Computed values

compound & symmetry & system & functional & remark & result & experiment \\
\hline
K3Nb2AsSe11 & Cc & - & BLYP & it relaxed far from the starting structure & volume 33.7 Å³/atom & volume = 27.76 Å³/atom (diffraction) \\
Heusler MnCo2Si & - & - & OFR2 & - & volume 10.8 Å³/atom & volume = 11.09 Å³/atom (diffraction) \\
Mn2ZnAs2 & P-3m1 & - & r2SCAN+rVV10 & - & calculated least direct gap 0.68 eV & - \\
Ag (metallic silver) & - & geometry optimized with r2SCAN & RPA & - & bulk modulus 111 GPa & bulk modulus = 100 GPa (fcc) \\